Calculated properties

PBEsol run on MgMn3Se4 [P-4m2, tetragonal] finished: heat of formation = -0.54 eV/atom
PBEsol run on Cr2Se3 [R-3, rhombohedral] finished: magnetization M = 0.00 μ_B/atom
PBEsol run on VCoB2 [I-4m2], at 7.5 GPa finished: cell parameter a = 2.931 Å, unit-cell edge length c = 14.97 Å, theoretical density = 6.792 g/cm³, mean NN distance = 1.944 Å, minimum first-shell distance around Co = 2.024 Å, longest Co–X distance (X = first-shell neighbor) = 2.119 Å
PBEsol run on wurtzite AlN [P63mc] finished: mean clamped-ion dielectric constant = 4.566, isotropically averaged refractive index n(λ → ∞) = 2.137, birefringence Δn (ne − no) = 0.054; vs lab value: electronic permittivity = 4.6, refractive index = 2.15 (at 413.3 nm)
PBEsol run on ordered In0.4Ga0.6N [R3m, rhombohedral] finished: heat of formation = -0.27 eV/atom
GFN1-xTB (tight binding) run on hexagonal diamond Si finished: polycrystalline shear modulus in the Voigt-Reuss-Hill approximation = 44.43 GPa, Hill-averaged Young's modulus = 113.1 GPa, C11 = 149.8 GPa, C12 = 54.13 GPa, C13 = 41.82 GPa, C33 = 170.7 GPa; vs lab value: Si (Fd-3m): shear modulus = 64.1 GPa, Young's modulus = 169 GPa (single crystal, bulk crystal)
PBEsol run on NiAgAl6 [P-6m2] finished: electronic density of states near the Fermi level (within about 0.2 eV) = 0.509 states/eV per atom
LDA run on AlB2-type HoB2, -1% (0001) biaxial strain finished: magnetization M = 1.39 μ_B/atom; vs lab value: unstrained HoB2 (P6/mmm): saturation moment per atom = 3.003 μB (single crystal, 2 K, SQUID magnetization at 5 T along the easy axis)